Calculated properties

We ran DFT (PBE) on tetragonal Cu₂AsF [P-4m2] and found that its cell volume per atom is 15.9 A^3/atom.
When β-quartz GeO₂ is calculated with DFT (r2SCAN), the cell volume per atom is 16.4 A^3/atom. When GeO2 (P42/mnm) is measured, the volume is 9.26 Å³/atom (diffraction).
We ran DFT (PBE) on Ba2ZrTiO6 [P4mm] and found that its calculated E_gap is 2.51 eV. When Ba2ZrTiO6 (alloy, Pm-3m) is measured, the band gap is 3.3 eV (diffuse reflectance).
We ran GFN1-xTB (tight binding) on orthorhombic NbW₃S₈ [Pmm2] ((010) biaxial strain, ε = +3.6%) and found that its cell volume per atom is 17.9 A^3/atom.
When rhombohedral Ag₃BO₃ [R32] is calculated with DFT (PBEsol), the cell volume per atom is 12.8 A^3/atom. Measurements on it find a volume of 13.59 Å³/atom (diffraction).
We ran DFT (PBE) on fcc Co (remark: doubtful) and found that its electronic density of states near the Fermi level (within about 0.4 eV) is 2.295 states/eV per atom.
When tetragonal La₃YMn₂O₈ [P4mm] is calculated with DFT (r2SCAN), the magnetic moment is 0.00 Bohr magnetons per atom.
When Sr6PbSnO2 [P4/mmm] (+2% uniaxial strain along [100], other dimensions held) is calculated with DFT (LDA), the E(ε) − E(0) is 3.040 meV atom⁻¹ and the σ (uniaxial, tension positive) is 1.951 GPa.
We ran DFT (PBEsol) on monoclinic Nb₃CrN₄ [C2/m] (remark: not the ground state) and found that its average Nb-site bond length (6 nearest neighbors) is 2.190 Å.
We ran optB86b-vdW on Pb2TiSnO6 [P4/mmm] and found that its calculated minimum direct band gap is 1.863 eV.
When orthorhombic CrMoN₂ [Pmm2] is calculated with DFT (PBEsol), the mass per unit volume is 8.188 g/cm³, the mean nearest-neighbour (NN) spacing is 2.076 Å, the a-axis length is 2.707 Å, the lattice parameter b is 2.767 Å, the c-axis lattice parameter is 4.763 Å and the average Cr-site bond length (6 nearest neighbors) is 2.065 Å.
When rhombohedral LaCo₂Si [R-3m] is calculated with DFT (PBEsol), the electronic density of states near the Fermi level (within about 0.2 eV) is 0.849 states/eV per atom and the average Fermi velocity is 2.587 10⁵ m/s.